We ran PET-MAD-S 1.6 (machine-learned potential) on Zr<sub>2</sub>LaNaO<sub>6</sub> [P4/mmm] and found that its average volume per atom is 14.0 A^3/atom.
When Au<sub>2</sub>PtIn<sub>3</sub> [P4/mmm] is calculated with GGA-PBEsol, the theoretical density is 13.65 g/cm^3, the mean nearest-neighbor separation is 2.913 angstrom, the lattice parameter a is 3.535 angstrom, the c-axis lattice parameter is 9.087 angstrom and the ⟨d<sub>NN</sub>⟩ (In site, 14-fold coordination) is 3.113 angstrom.
In the lab, AlCo2Ti (Fm-3m) shows a formation enthalpy of -220 kJ/mol (powder, 298 K, high-temperature direct synthesis calorimetry). When AlCo<sub>2</sub>Ti [P4/mmm] is calculated with r²SCAN (remark: doubtful), the E<sub>form</sub> is -0.56 eV atom⁻¹.
We ran r²SCAN on SnCdPbSe<sub>3</sub> [P3m1] and found that its electron band mass is 0.22 mₑ.
We ran DFT-LDA on C<sub>18</sub>H<sub>12</sub> [C2/c] and found that its hole effective mass (harmonic mean over directions) is 1.718 mₑ.
We ran HSE on HgPb<sub>3</sub>SSe<sub>3</sub> [Pm] and found that its theoretical density is 6.734 g/cm^3, its mean nearest-neighbor separation is 2.773 angstrom, its lattice parameter a is 6.309 angstrom, its cell parameter along the b axis is 4.523 angstrom, its c-axis lattice parameter is 9.430 angstrom and its ∠(a, c) of the conventional cell is 90.22 degrees.
When nickeline (NiAs) (+3% biaxial strain in the (10-10) plane) is calculated with PET-OMat-S (machine-learned potential) (remark: without LO-TO splitting), the highest phonon wavenumber at q = 0 (without LO–TO splitting) is 235 cm^-1.
When Al<sub>4</sub>CuNi<sub>2</sub> [I4/mmm] is calculated with GGA-PBEsol, the density of electronic states g(E) within roughly 0.2 eV on either side of the Fermi level is 0.366 states/eV per atom, the c<sub>13</sub> is 84.72 GPa and the c<sub>44</sub> is 61.21 GPa.
When B2 VRu [Pm-3m] is calculated with HSE, the density of electronic states g(E) within roughly 0.2 eV on either side of the Fermi level is 1.171 states/eV per atom, the average band velocity magnitude at E<sub>F</sub> is 4.053 10⁵ m/s, the G<sub>Hill</sub> is 73.06 GPa, the Young's modulus (Voigt–Reuss–Hill average) is 202.1 GPa, the c<sub>11</sub> is 376.5 GPa and the c<sub>12</sub> is 244.3 GPa.
We ran GGA-PBEsol on CrV<sub>6</sub>Ge [Pm-3] (+2.4% uniaxial strain along [001]) and found that its density of electronic states g(E) within roughly 0.2 eV on either side of the Fermi level is 0.868 states/eV per atom, its strain energy per atom is 6.216 meV/atom and its σ (uniaxial, tension positive) is 6.442 GPa.
We ran GFN1-xTB (tight binding) on MoW<sub>3</sub>S<sub>7</sub>Te [P3m1] (remark: doubtful: it relaxed to a cell whose proportions differ from the given one's by over 8%) and found that its incompressibility is 66 GPa.
We ran PET-OMat-S (machine-learned potential) on HfTl<sub>2</sub>Cl<sub>4</sub>Br<sub>2</sub> [C2/m] and found that its E<sub>form</sub> is -1.62 eV atom⁻¹.
When a nanosheet of Mo<sub>2</sub>WS<sub>6</sub> (+4.5% biaxial strain in its plane) is calculated with TASK, the ionisation energy is 5.70 eV.
We ran HSE on V5RuGe2 [P-4m2] and found that its c<sub>33</sub> is 472.6 GPa, its c<sub>44</sub> is 103.9 GPa, its Poisson's ratio (Hill) is 0.274, its longitudinal wave velocity of the polycrystalline aggregate is 6.994 km s⁻¹, its S-wave velocity of the polycrystalline material is 3.901 km s⁻¹ and its elastic Debye temperature θ<sub>D</sub> is 550.2 K.
When MnCoY<sub>2</sub>CSi<sub>2</sub> [Cm] is calculated with PBEsol+DMFT, the largest persistent d-electron local moment in the paramagnet is 0.262 Bohr magnetons, the largest unscreened (instantaneous) d-shell local moment is 1.895 Bohr magnetons and the mass enhancement m*/m is 1.194.
When SnSiO<sub>4</sub> [Cc] (+3% shear strain between [001] and [010]) is calculated with rigid-ion Morse (force field) (remark: doubtful: it relaxed to a cell whose proportions differ from the given one's by over 8%), the strain energy per atom is -0.329 meV/atom and the shearing stress is -0.182 GPa.